Calculated properties

orthorhombic ordered CrSeCl₀.₅I₀.₅ [Pmm2, no. 25], +3% biaxial strain in (001), no Poisson relaxation | PBEsol+DMFT | computed bandgap: 0.62 eV
cubic MgMnNb₆ [Pm3̄, no. 200] | rMS-RPBEl (remark: doubtful) | density of states within about 0.2 eV of the Fermi energy: 0.633 states/eV per atom
trigonal CdGeTe [P3m1, no. 156] | r2SCAN+rVV10 | density: 6.804 g/cm³ | average distance from each atom to its closest neighbor: 2.877 Å | lattice parameter a: 4.037 Å | length of lattice vector c: 5.407 Å | average Cd-site bond length (6 nearest neighbors): 2.989 Å
tetragonal V₃O [I4̄2m, no. 121] | PET-OMAD-S (machine-learned potential) | elastic stiffness constant C44: 99.61 GPa | ν (Hill average): 0.392 | polycrystalline longitudinal sound velocity: 5.800 km/s | v_t (polycrystal): 2.447 km/s | elastic Debye temperature θ_D: 369.5 K
orthorhombic CZTS (Cu₂ZnSnS₄) [Aem2, no. 39] | DFT-r2SCAN | atomic volume: 20.0 A^3/atom; vs experimental value: Cu2ZnSnS4 (I-4): volume 20.02 Å³/atom (293 K, diffraction)
triclinic C₉H₇P₃ [P1̄, no. 2], +2% equibiaxial strain in (001) | PBEsol+D3 | computed bandgap: 1.32 eV
tetragonal Ga₄Co₅Fe [P4/mmm, no. 123] | DFT-PBEsol | atomic volume: 11.4 A^3/atom
monoclinic K₂RbAgCl₄ [P2/m, no. 10] | DFT-HSE06 | average Ag-site bond length (6 nearest neighbors): 3.077 Å
Na3PO4 [I-42m] | SevenNet-0 (machine-learned potential) | atomic volume: 14.0 A^3/atom
monoclinic Al₄Co₄WNbTi₂ [Cm, no. 8] | DFT-r2SCAN | atomic volume: 13.5 A^3/atom
SbSeBr [P3m1] | HSEsol | computed minimum direct band gap: 1.318 eV | median of the optical transition energies: 4.029 eV
cubic NbHfBa₂O₆ [Fm3̄m, no. 225], +3% equibiaxial strain in (111) | PET-OMAD-S (machine-learned potential) | strain energy per atom: 22.12 meV atom⁻¹ | mean in-plane normal stress in the tension-positive convention: 8.158 GPa